Calculated properties

[GGA-PBE] (11-20) α-bismuth surface, film 11.4 angstroms in thickness: mean distance to the nearest neighbour = 3.011 Å, distance between the film's outermost nuclei = 8.819 Å, shortest distance between two atoms = 2.924 Å
[SevenNet-l3i5 (machine-learned potential)] (11-20) YScInN3 surface (P3m1, No. 156), film 6.7 angstroms in thickness: surface energy = 1.7 J/m²
[GFN1-xTB (tight binding)] GaAl4P5 (I-4, No. 82): shear modulus (Hill average) = 36.21 GPa, Young's modulus (Hill average) = 91.40 GPa, elastic constant C11 = 105.5 GPa, elastic constant C12 = 39.91 GPa, elastic constant C13 = 47.09 GPa, elastic constant C33 = 97.23 GPa
[rev-vdW-DF2] zinc-blende SiGe, P_{Si}, site fraction 1/16 (remark: doubtful: it includes the strain energy of another functional's geometry): substitution energy = 0.6 eV
[GGA-PBE] Y2ScAlN4 (R-3m, No. 166): lattice constant a = 3.283 Å, lattice constant c = 31.76 Å
[GGA-PBEsol] Tl3VSe4 (I-43m, No. 217), As_{Se}, doped with 6.25% arsenic: theoretical widest gap near the Fermi level = 1.072 eV, theoretical gap between filled and empty levels = 0.000 eV
[PBE+D3(BJ)] WMoSe4 (Pmmn, No. 59), freestanding sheet, layer number N = 1: mean distance to the nearest neighbour = 2.534 Å, height between the outermost atoms = 3.364 Å, lattice constant a = 3.285 Å, lattice constant b = 5.692 Å
[LDA] (100) epsilon-Cu3Sn surface (Pmmn, No. 59), film 4.3 angstroms in thickness: work function = 4.8 eV
[GGA-PBE] (100) CuNbO3 surface (C2/m, No. 12), film 10.2 angstroms in thickness: ionization potential = 5.5 eV
[revPBE+D3] Ga3AlN4 (P3m1), neutral N vacancy (site 3 of 4), 32-atom cell, from the pure elements (remark: doubtful: it includes the strain energy of another functional's geometry): formation energy = 5.0 eV
[SCAN] Rh (rhodium), film, in (111) orientation,, ~11 Å thick, outermost Rh replaced by Au: work function = 5.3 eV
[GGA-PBE] hexagonal LaCl3 (P63/m), (0001) surface, 8.8 Å film: theoretical band gap = 3.8 eV [observed: bulk LaCl3 (P63/m): band gap = 7.0 eV]
[GGA-PBEsol] Cd2NF (R-3m, No. 166): lattice constant a = 3.459 Å, lattice constant c = 16.63 Å, density = 7.453 g/cm³, mean distance to the nearest neighbour = 2.377 Å, shortest distance between two atoms = 2.316 Å
[GGA-PBE] (110) zinc-blende tin carbide surface, 5.4 Å slab, dangling bonds saturated with H: surface energy relative to the bulk and H2 molecules = -0.243 J/m²
[PBE+D3(BJ)] TiSnS3Se (P3m1, No. 156), Sn_{i}[0], 24-atom cell, chemical potentials of the pure elements: formation energy = 0.5 eV
[PBE+D3] Al2TeSe, freestanding sheet (remark: doubtful): ionization potential = 5.4 eV